DFT results

GGA-PBEsol run on Al2GeS(110) [I-42d, no. 122], 3.9 Å film finished: CBM depth below vacuum = 3.82 eV
MS-PBEl run on CaAg2Ge2 [Fmmm] finished: average DOS within approximately ±0.4 eV of the Fermi level = 0.319 states/eV per atom
r2SCAN meta-GGA run on Hf4PdCu(110) [P4/mmm, no. 123], 9.0 Å film finished: work function Φ = 3.83 eV
DD-PBE0 run on 2H-MoTe2 [P63/mmc] finished: calculated width of the largest electronic gap close to EF = 0.957 eV, calculated gap between the highest occupied and lowest unoccupied levels = 0.957 eV; vs measured: band gap 0.83 eV (2H hexagonal)